Simulation summary

- ruthenium disulfide in P6_3/mmc: TPSS density of states within about 0.2 eV of the Fermi level 0.853 states/eV per atom
- ScMnTiSi2 in C2/m: vdW-DF2 density of states within about 0.2 eV of the Fermi level 0.823 states/eV per atom
- TiSiGe in Fdd2, +2% [100] uniaxial strain: DFT-LDA density of states within about 0.2 eV of the Fermi level 0.343 states/eV per atom, uniaxial stress, positive in tension 4.875 GPa
- AlB2-type chromium diboride, (0001) biaxial strain, ε∥ = +3%, ε⊥ = 0: DFT-LDA density of states within about 0.2 eV of the Fermi level 0.887 states/eV per atom, mean Fermi velocity 2.694 10⁵ m/s, spin polarisation near the Fermi level 31.32 %, largest spin moment on one atom 0.241 μB, magnetocrystalline anisotropy (positive for an easy axis) 0.007 meV/atom, magnetocrystalline anisotropy per volume (positive for an easy axis) 0.139 MJ/m³ [experiment: CrB2 (P6/mmm): ordered moment = 0.5 μB (for Cr, in a cycloidal order, by neutron scattering, on a very thin sample)]
- silicon carbide in P-4m2: MS-B86bl density of states within about 0.2 eV of the Fermi level 0.204 states/eV per atom
- Ca5Pt4 in C2/m, +0.75% (001) biaxial strain: DFT (PBEsol) (remark: doubtful: the k-mesh, or the interpolation on it, may be too coarse) density of states within about 0.2 eV of the Fermi level 0.294 states/eV per atom
- Zr4PSe5 in C2/m, +1.6% (001) biaxial strain: r2SCAN meta-GGA density of states within about 0.2 eV of the Fermi level 0.349 states/eV per atom, energy relative to the unstrained cell 5.896 meV/atom, mean in-plane stress, positive in tension 2.440 GPa
- PtZn2Ge in P6_3/mmc, +3% (0001) biaxial strain: MGGAC density of states within about 0.2 eV of the Fermi level 0.164 states/eV per atom
- Fe5Co4Pt in P4/mmm, uniaxial strain ∥ [001]: +3.6%, transverse dimensions constant: DFT-LDA density of states within about 0.2 eV of the Fermi level 0.836 states/eV per atom, spin polarisation near the Fermi level -58.15 %, largest spin moment on one atom 2.849 μB
- RuNiPtAl in F-43m: r2SCAN meta-GGA density of states within about 0.2 eV of the Fermi level 1.460 states/eV per atom, mean Fermi velocity 1.591 10⁵ m/s
- Ti3VCrN5 in R3m, -1% (0001) biaxial strain: DFT (PBEsol) density of states within about 0.2 eV of the Fermi level 0.485 states/eV per atom, spin polarisation near the Fermi level 5.52 %, largest spin moment on one atom 1.894 μB, energy relative to the unstrained cell 3.237 meV/atom, mean in-plane stress, positive in tension -5.836 GPa
- BaLa2Ir in R-3m, +1% (0001) biaxial strain: LDA (VWN) density of states within about 0.2 eV of the Fermi level 0.907 states/eV per atom
- NbNi in P4/mmm, at the lattice parameters of NbPd: r2SCAN-L density of states within about 0.2 eV of the Fermi level 1.044 states/eV per atom, mean Fermi velocity 3.710 10⁵ m/s, largest spin moment on one atom 0.024 μB
- SrNiPdGe in P-6m2, at the lattice parameters of SrNiPdSi: r2SCAN meta-GGA density of states within about 0.2 eV of the Fermi level 0.541 states/eV per atom
- Ge3Si4C3 in R3m: r2SCAN meta-GGA density of states within about 0.2 eV of the Fermi level 0.127 states/eV per atom
- Sc3Ni2Ag3 in P-62m: DFT (PBEsol) density of states within about 0.2 eV of the Fermi level 0.694 states/eV per atom, shear modulus (Hill average) 40.55 GPa, Young's modulus (Hill average) 107.8 GPa, elastic constant C11 172.7 GPa, elastic constant C12 86.79 GPa, elastic constant C13 79.03 GPa
- CdCoF5 in Immm: vdW-DF-cx density of states within about 0.2 eV of the Fermi level 0.751 states/eV per atom, spin polarisation near the Fermi level -74.34 %, largest spin moment on one atom 2.768 μB
- Ba3Mg4La in P4/mmm: rMS-RPBEl density of states within about 0.2 eV of the Fermi level 0.857 states/eV per atom
- Cr2AgN in Pmmn: r2SCAN meta-GGA (remark: not the ground state) density of states within about 0.2 eV of the Fermi level 0.586 states/eV per atom, spin polarisation near the Fermi level 8.05 %, largest spin moment on one atom 3.161 μB
- MoRu2 in C2/m, uniaxial strain ∥ [100]: +3%, transverse dimensions constant: DFT (PBEsol) density of states within about 0.2 eV of the Fermi level 0.854 states/eV per atom, energy relative to the unstrained cell 19.57 meV/atom, uniaxial stress, positive in tension 14.34 GPa
- TaNb3B4 in Pm-3m: DFT (PBEsol) density of states within about 0.2 eV of the Fermi level 0.213 states/eV per atom
- Ti2InN MAX phase: DFT-LDA density of states within about 0.2 eV of the Fermi level 0.566 states/eV per atom
- Fe5Sn4Si in P4/mmm: r2SCAN meta-GGA density of states within about 0.2 eV of the Fermi level 0.618 states/eV per atom, spin polarisation near the Fermi level -46.92 %, largest spin moment on one atom 1.795 μB
- NbNi5 in C2/m: DFT-LDA density of states within about 0.2 eV of the Fermi level 0.815 states/eV per atom
- T′-La2CuO4 in I4/mmm: r2SCAN-L density of states within about 0.2 eV of the Fermi level 0.112 states/eV per atom
- La2PdCuO6 in R-3: r2SCAN meta-GGA density of states within about 0.2 eV of the Fermi level 0.403 states/eV per atom
- Y5CoHg4 in P4/mmm: r2SCAN meta-GGA density of states within about 0.2 eV of the Fermi level 0.641 states/eV per atom, spin polarisation near the Fermi level 1.86 %, largest spin moment on one atom 1.632 μB
- Nb2C3 in Cmcm, at the lattice parameters of Nb2B3: r2SCAN meta-GGA density of states within about 0.2 eV of the Fermi level 0.413 states/eV per atom
- beta-CoGa, +0.75% (111) biaxial strain: r2SCAN meta-GGA density of states within about 0.2 eV of the Fermi level 0.632 states/eV per atom, mean Fermi velocity 2.603 10⁵ m/s, energy relative to the unstrained cell 1.604 meV/atom, mean in-plane stress, positive in tension 2.929 GPa
- La4PtZn2Pd in Pmm2: AM05 density of states within about 0.2 eV of the Fermi level 1.023 states/eV per atom
- InAg2Sb in P4/mmm: WC density of states within about 0.2 eV of the Fermi level 0.462 states/eV per atom, mean Fermi velocity 8.751 10⁵ m/s
- Au2Al2C3 in R3m, at 1.5 GPa: r2SCAN meta-GGA density of states within about 0.2 eV of the Fermi level 0.386 states/eV per atom